DFT results

crystal  space group  case  method  result  experiment
ordered Cd0.5Zn0.5S  P-4m2  -  GGA-PBEsol  density 4.613 g/cm³; mean distance to the nearest neighbour 2.380 Å; lattice constant a 3.927 Å; lattice constant c 5.647 Å; mean distance from the S site to its 4 nearest neighbours 2.421 Å  -
Ge2Bi2Te5  Cm  +1.6% biaxial strain in the (001) plane, other dimensions held  DFT-LDA  energy relative to the unstrained cell 4.988 meV/atom; mean in-plane stress, positive in tension 1.545 GPa  -
Y4Sb2Se3  P-43m  cell parameters taken from Y4Sb2Te3  GGA-PBE  mean distance to the nearest neighbour 2.977 Å; mean distance from the Se site to its 4 nearest neighbours 3.036 Å  -
sodium copper bromide Na2CuBr3  P-3m1  -  GW (G₀W₀@PBE)  computed band gap 2.9 eV  -
PbBrI  P3m1  -  DFT-LDA  volume 36 Å³ per atom  -
In2GaNAs2  P3m1  -  GGA-PBE  lowest optical phonon at the zone centre (negative if imaginary) 35.66 cm⁻¹  -
infinite-layer SrFeO2  -  -  r2SCAN meta-GGA  net magnetic moment 0.9 μB per atom  -
sodium sulfide (Na2S)  P63/mmc  under 4 GPa  PBEsol+D3(BJ)  volume 17 Å³ per atom  Na2S (Fm-3m) at ambient pressure: volume = 23.39 Å³/atom (diffraction)